Task: estimate the PET-OMAD-S (machine-learned potential) result for Ti<sub>3</sub>Au in #123 ((001) biaxial strain, ε = -1%).
Answer: energy relative to the unstrained cell 0.607 meV/atom and mean in-plane stress, positive in tension -0.644 GPa

Q: What does r2SCAN+rVV10 give for Cd<sub>3</sub>HgMn<sub>2</sub>Te<sub>6</sub> in #156 (remark: not the ground state)?
A: The calculated band gap is 0.6 eV.

Task: estimate the DFT (r2SCAN) result for SrNiAu2 in R3m.
Answer: energy of formation -0.4 eV per atom

Q: What does DFT-PBEsol give for Ru<sub>2</sub>AlNi in #25?
A: The energy of formation is -0.2 eV per atom.

Task: estimate the r2SCAN+SOC result for Cu<sub>3</sub>Si in #65.
Answer: energy of formation 0.0 eV per atom
In the lab, Cu3Si (phase not stated) shows a formation enthalpy of -13.6 kJ/mol.

Q: What does DFT-PBEsol give for SrGeSSe in P4/mmm?
A: The lowest optical phonon at the zone centre (negative if imaginary) is -181.7 cm⁻¹.

Q: What does DFT-PBEsol give for AlNbO<sub>4</sub> in #13 (remark: doubtful)?
A: The hole mass (harmonic mean over directions) is 2.076 m_e.

Task: estimate the DFT-PBEsol result for Ga<sub>4</sub>NPAs<sub>2</sub> in #111 (remark: without LO-TO splitting).
Answer: top optical phonon 446 cm⁻¹

Q: What does MEAM (force field) give for L12 MnNi<sub>3</sub> (under uniaxial strain of +2% in the [001] direction)?
A: The lowest optical phonon at the zone centre (negative if imaginary) is 205.3 cm⁻¹.

Q: What does hybrid DFT (HSE06) give for ScRhFeCd in #216?
A: The calculated band gap is 0.0 eV.

Task: estimate the DFT-PBEsol result for Ba3Sr3As2PBr3 in Cm (+2.4% biaxial strain in the (010) plane) (remark: doubtful).
Answer: static permittivity 15

Task: estimate the r2SCAN+rVV10 result for Ni<sub>6</sub>SnSb in #187.
Answer: density of states within about 0.4 eV of the Fermi level 0.742 states/eV per atom

Task: estimate the AM05 result for BaLaNi2Sb2 in P-3m1.
Answer: volume 25 Å³ per atom

Q: What does BEEF-vdW give for Al<sub>7</sub>P<sub>4</sub>As<sub>3</sub> in #146?
A: The hole mass (harmonic mean over directions) is 0.320 m_e.

Q: What does hybrid DFT (HSE06) give for Ca<sub>3</sub>CdO<sub>4</sub> in #47?
A: The calculated band gap is 3.7 eV.

Task: estimate the r2SCAN-L result for Y<sub>2</sub>SnMoO<sub>8</sub> in #82 (remark: doubtful).
Answer: hole mass (harmonic mean over directions) 3.479 m_e

Q: What does DFT (r2SCAN) give for BaMoO<sub>4</sub> in #63?
A: The volume is 19 Å³ per atom.
Experimentally, BaMoO4 (I41/a) has a volume of 16.67 Å³/atom (298 K, diffraction).

Q: What does PET-OMat-S (machine-learned potential) give for BaRuAs in #129?
A: The lowest optical phonon at the zone centre (negative if imaginary) is 60.41 cm⁻¹.

Q: What does DFT-PBEsol give for AlBN<sub>2</sub> in #31 ((100) biaxial strain, ε = +2%)?
A: The volume is 8 Å³ per atom.

Task: estimate the SCAN+rVV10 result for Cs<sub>2</sub>CN<sub>2</sub> in #12.
Answer: volume 23 Å³ per atom

Task: estimate the PET-OMAD-S (machine-learned potential) result for half-Heusler LuPtBi in F-43m (remark: without LO-TO splitting).
Answer: top optical phonon 122 cm⁻¹

Q: What does rVV10 give for VO<sub>2</sub>At in #63?
A: The net moment is 0.2 μB per atom.

Task: estimate the hybrid DFT (HSE06) result for Ti<sub>2</sub>Pt<sub>2</sub>SnSi in #160.
Answer: calculated band gap 1.4 eV

Q: What does PBEsol+DMFT give for LaPtNiZn in #160?
A: The largest lasting moment of a d shell in the paramagnet is 0.061 μB, the largest instantaneous moment of a d shell is 0.961 μB and the mass enhancement of the quasiparticles is 1.171.